DFT results

formula & symmetry & case & theory & remark & result & experimental value \\
\hline
RhFe$_{3}$N & Pm$\bar{3}$m & +0.8% equibiaxial strain in (111) & DFT (r2SCAN) & doubtful & cell volume per atom 11.3 Å³ per atom & - \\
ordered OsSe$_{1.5}$Te$_{0.5}$ & P3m1 & - & PBE+D3(BJ) & - & density of states within about 0.2 eV of the Fermi energy 0.735 states/eV per atom & - \\
AlIn$_{2}$P$_{2}$As & P3m1 & - & DFT (r2SCAN) & - & formation energy -0.46 eV per atom & - \\
Sn2GeSiO8 & Pmmm & +0.8% uniaxial strain along [100] & DFT-PBE & - & cell volume per atom 10.9 Å³ per atom & - \\
ordered Sc$_{0.5}$In$_{0.5}$N & P4/mmm & - & GW (G₀W₀@PBE) & - & calculated E$_{g}$ (direct) 1.771 eV & - \\
ordered GaTe$_{0.5}$Se$_{0.5}$ & R3m & - & r²SCAN+D3(BJ) & - & cell volume per atom 27.4 Å³ per atom & - \\
CoLiOSe & R3m & pressure: 3 GPa & PBE+U & - & cell volume per atom 12.3 Å³ per atom & - \\
Heusler GaMnCo$_{2}$ & Fm$\bar{3}$m & - & DFT-PBEsol & - & net magnetization 1.02 μ_B/atom & saturation moment per atom 1.012 μB (L21 full Heusler (Cu2MnAl type), magnetometry) \\
Hf$_{5}$CN$_{4}$ & R$\bar{3}$m & - & DFT-PBE & - & density of states within about 0.2 eV of the Fermi energy 0.274 states/eV per atom & - \\
ordered SnSe$_{1.25}$S$_{0.75}$ & Cm & (010)-plane biaxial strain: +2%, cell clamped out of plane & DFT-PBEsol & - & energy relative to the unstrained structure 5.174 meV atom⁻¹; ⟨σ$_{∥}$⟩ (tension positive) 1.628 GPa & - \\
NbWCSi & R3m & - & DFT-PBE & - & formation energy -0.18 eV per atom & - \\
PbAg$_{4}$P$_{10}$ & R3m & - & PET-MAD-S 1.6 (machine-learned potential) & - & formation energy -0.08 eV per atom & - \\
Cr3Pt & P63/mmc & - & vdW-DF-C09 & doubtful: it includes the strain energy of another functional's geometry & formation energy 0.01 eV per atom & - \\
ordered CdSe$_{0.5}$Te$_{0.5}$ & R3m & - & DFT-PBE & - & lowest zone-center optical phonon frequency (negative if imaginary) 31.37 cm⁻¹ & - \\
SiPCl & Ima2 & pressure: 1 GPa & PBE+D3(BJ) & - & cell volume per atom 23.4 Å³ per atom & - \\
AuSbO$_{2}$ & R$\bar{3}$m & - & DFT-PBE & - & density of states within about 0.2 eV of the Fermi energy 0.574 states/eV per atom; avg. Fermi velocity v$_{F}$ 3.506 10⁵ m/s & - \\